Computed values

| Formula | Space group | Case | experiment | Theory | Remark | Result |
|---|---|---|---|---|---|---|
| Pd$_{2}$InMg$_{4}$Sr | Immm, orthorhombic | - | - | SevenNet-0 (machine-learned potential) | - | bulk modulus 43 GPa |
| Ga$_{3}$CuIn$_{2}$O$_{6}$ | C2/m, monoclinic | biaxially strained by -3% in the (001) plane | - | DFT (r2SCAN) | - | volume 12 Å³/atom |
| Cr2IrAu5 | I4/mmm | - | - | PBEsol+DMFT | - | largest lasting moment of a d shell in the paramagnet 4.307 μB; largest instantaneous moment of a d shell 4.398 μB |
| CrRb$_{2}$H$_{5}$ | P4/mmm, tetragonal | - | - | DFT-PBEsol | not the ground state | elastic constant C44 15.33 GPa; largest spin moment on one atom 2.269 μB; Poisson's ratio (Hill average) 0.219; longitudinal speed of sound in a polycrystal 3.830 km/s; transverse speed of sound in a polycrystal 2.297 km/s; elastic Debye temperature 291.6 K |
| CaYAsS | R3m | on the lattice of CaYPS | - | hybrid DFT (HSE06) | - | calculated band gap 0.9 eV |
| Sn$_{3}$CdSe$_{4}$ | P4/mmm, tetragonal | - | - | DFT-PBEsol | - | formation energy -0.4 eV/atom |
| rhombohedral barium titanate | - | uniaxial strain ∥ [11$\bar{2}$0]: +1.5% | - | DFT (LDA) | - | energy relative to the unstrained cell 1.885 meV/atom; uniaxial stress, positive in tension 3.311 GPa |
| HfPdIn2 | P4/mmm | - | - | hybrid DFT (HSE06) | - | calculated band gap 0.0 eV |
| Sn$_{6}$O | P$\bar{3}$1m, trigonal | - | - | hybrid DFT (HSE06) | - | formation energy 0.1 eV/atom |
| ZrGeSb | P4/nmm, tetragonal | - | - | mBEEF | - | volume 21 Å³/atom |
| magnesium orthosilicate | P$\bar{3}$m1, trigonal | uniaxial strain ∥ [11$\bar{2}$0]: +2.4% | unstrained Mg2SiO4 (forsterite, Pnma): static permittivity 6.2 (298 K) | DFT (r2SCAN) | - | static dielectric constant 8 |
| Cd3ZnS2Te2 | P3m1 | at 6 GPa | - | PET-MAD-S 1.6 (machine-learned potential) | - | volume 26 Å³/atom |
| SrBa$_{2}$O$_{3}$ | Immm, orthorhombic | uniaxial strain ∥ [010]: +3% | - | HSE06+BSE | - | refractive index at 589 nm with excitons 2.027 |
| Ti3Ir2In3 | P-62m | - | - | DFT (r2SCAN) | - | density of states within about 0.2 eV of the Fermi level 0.340 states/eV per atom |
| CdSiP2 | I-42d | -1.5% biaxial strain in the (001) plane | unstrained CdSiP2 (I-42d): thermal conductivity 13.6 W/(m K) (295 K); unstrained CdSiP2 (chalcopyrite, I-42d): thermal conductivity 13.6 W/(m K) (single crystal) | DFT (r2SCAN) | - | lowest optical phonon at the zone centre (negative if imaginary) 69.04 cm⁻¹; mean lattice thermal conductivity at 300 K 14.59 W/(m K); lattice thermal conductivity across the c axis at 300 K 14.85 W/(m K); lattice thermal conductivity along the c axis at 300 K 14.05 W/(m K); mean lattice thermal conductivity at 300 K with a single isotope of each element 15.06 W/(m K) |
| AgCu | P4/nmm, tetragonal | - | AgCu (amorphous): density 9.75 g/cm³ (metallic glass) | DFT (r2SCAN) | - | density 9.899 g/cm³; mean distance to the nearest neighbour 2.585 Å; lattice constant a 2.811 Å; lattice constant c 7.276 Å; mean distance from the Cu site to its 12 nearest neighbours 2.661 Å |
| Ni$_{3}$W | P6$_{3}$/mmc, hexagonal | - | - | AM05 | - | density of states within about 0.2 eV of the Fermi level 0.961 states/eV per atom |
| Be2Zn3CdSe2Te4 | C2 | -1% uniaxial strain along [100] | - | PBEsol0 | - | calculated smallest direct gap 2.640 eV |
| BiIn$_{2}$WO$_{8}$ | Cmmm, orthorhombic | - | - | vdW-DF-C09 | - | volume 13 Å³/atom |
| LaBN$_{2}$ | R$\bar{3}$m, rhombohedral | biaxially strained by -2.25% in the (10$\bar{1}$0) plane | - | DFT-PBEsol | without LO-TO splitting | highest zone-center phonon frequency 1717 cm-1 |
| ZrRu2Si2 | I4/mmm | - | - | hybrid DFT (HSE06) | - | calculated band gap 0.0 eV |
| NiPtCuAl | Pmmm | - | - | OFR2 | doubtful | mean Fermi velocity 4.302 10⁵ m/s |
| MgGa2Se2Te2 | P1 | - | - | DFT (LDA) | - | calculated band gap 1.4 eV |
| V$_{2}$Nb$_{3}$HfN$_{6}$ | P3m1, trigonal | - | - | PET-OMAD-S (machine-learned potential) | - | formation energy -1.4 eV/atom |